monoclinic Sc3I7Cl (space group Cm) by r2SCAN+rVV10 -> ħω_p 1.19 eV, rms electron group velocity at EF 2.26 ×10⁵ m/s, bulk resistivity × electron mean free path 81.0 ×10⁻¹⁶ Ω m², lowest plasma frequency ωp 0.10 eV, largest principal value of ωp 1.48 eV, best-axis ρλ 53.5 ×10⁻¹⁶ Ω m²
cubic CoPt6Cu (space group Fm-3m) by r2SCAN -> ħω_p 5.59 eV, rms electron group velocity at EF 4.60 ×10⁵ m/s, bulk resistivity × electron mean free path 8.01 ×10⁻¹⁶ Ω m², current spin polarisation P 25 %
Ca4MgAu (space group F-43m) by r2SCAN -> ħω_p 2.53 eV, rms electron group velocity at EF 2.95 ×10⁵ m/s, bulk resistivity × electron mean free path 24.1 ×10⁻¹⁶ Ω m²
monoclinic Mg2Pd3Ga9 (space group C2/c) by r2SCAN -> ħω_p 4.13 eV, rms electron group velocity at EF 6.27 ×10⁵ m/s, bulk resistivity × electron mean free path 19.5 ×10⁻¹⁶ Ω m², lowest plasma frequency ωp 3.63 eV, largest principal value of ωp 4.58 eV, best-axis ρλ 16.7 ×10⁻¹⁶ Ω m²
Sc4IrAu2 (space group R-3m) by r2SCAN -> ħω_p 3.11 eV, rms electron group velocity at EF 3.10 ×10⁵ m/s, bulk resistivity × electron mean free path 17.0 ×10⁻¹⁶ Ω m², lowest plasma frequency ωp 3.06 eV, largest principal value of ωp 3.23 eV, best-axis ρλ 15.6 ×10⁻¹⁶ Ω m²
α-manganese arsenide by r2SCAN -> ħω_p 5.04 eV, rms electron group velocity at EF 6.56 ×10⁵ m/s, bulk resistivity × electron mean free path 13.5 ×10⁻¹⁶ Ω m², lowest plasma frequency ωp 4.90 eV, largest principal value of ωp 5.31 eV, best-axis ρλ 12.1 ×10⁻¹⁶ Ω m² [experiment: plasma energy 3.03 eV (polycrystal, optical measurement)]
tetragonal Hf2NbIr (space group P4/mmm) by r2SCAN -> ħω_p 4.77 eV, rms electron group velocity at EF 4.18 ×10⁵ m/s, bulk resistivity × electron mean free path 10.1 ×10⁻¹⁶ Ω m², lowest plasma frequency ωp 3.30 eV, largest principal value of ωp 5.36 eV, best-axis ρλ 8.10 ×10⁻¹⁶ Ω m²
Y2RhSn (space group P21/m) by r2SCAN -> ħω_p 2.59 eV, rms electron group velocity at EF 3.88 ×10⁵ m/s, bulk resistivity × electron mean free path 30.0 ×10⁻¹⁶ Ω m², lowest plasma frequency ωp 1.77 eV, largest principal value of ωp 3.53 eV, best-axis ρλ 17.0 ×10⁻¹⁶ Ω m²
tetragonal Ni5CuSb2 (space group I4/mmm) by r2SCAN -> ħω_p 4.53 eV, rms electron group velocity at EF 3.63 ×10⁵ m/s, bulk resistivity × electron mean free path 10.2 ×10⁻¹⁶ Ω m², lowest plasma frequency ωp 4.44 eV, largest principal value of ωp 4.69 eV, best-axis ρλ 9.74 ×10⁻¹⁶ Ω m²
LiSmEu2O4 (space group Pnma) by r2SCAN -> ħω_p 0.55 eV, rms electron group velocity at EF 1.13 ×10⁵ m/s, bulk resistivity × electron mean free path 282 ×10⁻¹⁶ Ω m², lowest plasma frequency ωp 0.39 eV, largest principal value of ωp 0.71 eV, best-axis ρλ 151 ×10⁻¹⁶ Ω m²
tetragonal SrScPt2Cu (space group I-4m2) by r2SCAN -> ħω_p 3.27 eV, rms electron group velocity at EF 3.91 ×10⁵ m/s, bulk resistivity × electron mean free path 20.5 ×10⁻¹⁶ Ω m², lowest plasma frequency ωp 3.18 eV, largest principal value of ωp 3.44 eV, best-axis ρλ 16.6 ×10⁻¹⁶ Ω m²
monoclinic Ba2Au2Zn3 (space group C2/m) by r2SCAN -> ħω_p 3.65 eV, rms electron group velocity at EF 4.44 ×10⁵ m/s, bulk resistivity × electron mean free path 18.7 ×10⁻¹⁶ Ω m², lowest plasma frequency ωp 2.93 eV, largest principal value of ωp 4.42 eV, best-axis ρλ 13.6 ×10⁻¹⁶ Ω m²
tetragonal Nb14MoPd (space group P4/mmm) by r2SCAN -> ħω_p 6.16 eV, rms electron group velocity at EF 5.38 ×10⁵ m/s, bulk resistivity × electron mean free path 7.52 ×10⁻¹⁶ Ω m², lowest plasma frequency ωp 6.07 eV, largest principal value of ωp 6.20 eV, best-axis ρλ 7.38 ×10⁻¹⁶ Ω m²
Heusler Ni2TaGa by r2SCAN -> ħω_p 4.18 eV, rms electron group velocity at EF 4.30 ×10⁵ m/s, bulk resistivity × electron mean free path 12.3 ×10⁻¹⁶ Ω m²
tetragonal LaZrIr2Al (space group I-4m2) by r2SCAN -> ħω_p 3.50 eV, rms electron group velocity at EF 3.67 ×10⁵ m/s, bulk resistivity × electron mean free path 16.1 ×10⁻¹⁶ Ω m², lowest plasma frequency ωp 2.85 eV, largest principal value of ωp 3.78 eV, best-axis ρλ 13.8 ×10⁻¹⁶ Ω m²
CsCl-type thorium monotelluride by r2SCAN+rVV10 -> ħω_p 4.36 eV, rms electron group velocity at EF 7.04 ×10⁵ m/s, bulk resistivity × electron mean free path 18.9 ×10⁻¹⁶ Ω m²
triclinic Cs5V2Cl12 (space group P-1) by r2SCAN+U+rVV10 -> ħω_p 0.18 eV, rms electron group velocity at EF 0.41 ×10⁵ m/s, bulk resistivity × electron mean free path 709 ×10⁻¹⁶ Ω m², lowest plasma frequency ωp 0.03 eV, largest principal value of ωp 0.29 eV, best-axis ρλ 300 ×10⁻¹⁶ Ω m²
rhombohedral Sc4RuInGa2 (space group R-3m) by r2SCAN -> ħω_p 3.08 eV, rms electron group velocity at EF 4.20 ×10⁵ m/s, bulk resistivity × electron mean free path 22.6 ×10⁻¹⁶ Ω m², lowest plasma frequency ωp 3.03 eV, largest principal value of ωp 3.16 eV, best-axis ρλ 21.9 ×10⁻¹⁶ Ω m²
Nb2Pd5Pt5 (space group C2/m) by r2SCAN -> ħω_p 2.72 eV, rms electron group velocity at EF 2.97 ×10⁵ m/s, bulk resistivity × electron mean free path 21.6 ×10⁻¹⁶ Ω m², lowest plasma frequency ωp 2.45 eV, largest principal value of ωp 2.88 eV, best-axis ρλ 18.8 ×10⁻¹⁶ Ω m²
Y6PdP2Se3 (space group C2/m) by r2SCAN -> ħω_p 2.58 eV, rms electron group velocity at EF 3.59 ×10⁵ m/s, bulk resistivity × electron mean free path 28.7 ×10⁻¹⁶ Ω m², lowest plasma frequency ωp 2.13 eV, largest principal value of ωp 2.96 eV, best-axis ρλ 24.4 ×10⁻¹⁶ Ω m²
CaScPt2Ga (space group I-4m2) by r2SCAN -> ħω_p 4.07 eV, rms electron group velocity at EF 5.18 ×10⁵ m/s, bulk resistivity × electron mean free path 16.0 ×10⁻¹⁶ Ω m², lowest plasma frequency ωp 3.94 eV, largest principal value of ωp 4.13 eV, best-axis ρλ 15.4 ×10⁻¹⁶ Ω m²
tetragonal Sr2Ca2In2N (space group I41/amd) by r2SCAN -> ħω_p 2.27 eV, rms electron group velocity at EF 4.27 ×10⁵ m/s, bulk resistivity × electron mean free path 42.8 ×10⁻¹⁶ Ω m², lowest plasma frequency ωp 1.67 eV, largest principal value of ωp 2.51 eV, best-axis ρλ 33.1 ×10⁻¹⁶ Ω m²
Li4Nd3Ge4 (space group Immm) by r2SCAN -> ħω_p 2.73 eV, rms electron group velocity at EF 5.06 ×10⁵ m/s, bulk resistivity × electron mean free path 35.1 ×10⁻¹⁶ Ω m², lowest plasma frequency ωp 2.20 eV, largest principal value of ωp 3.38 eV, best-axis ρλ 23.0 ×10⁻¹⁶ Ω m²
PdAu3Zn6 (space group P21/m) by r2SCAN -> ħω_p 6.89 eV, rms electron group velocity at EF 10.4 ×10⁵ m/s, bulk resistivity × electron mean free path 11.4 ×10⁻¹⁶ Ω m², lowest plasma frequency ωp 5.56 eV, largest principal value of ωp 8.19 eV, best-axis ρλ 8.39 ×10⁻¹⁶ Ω m²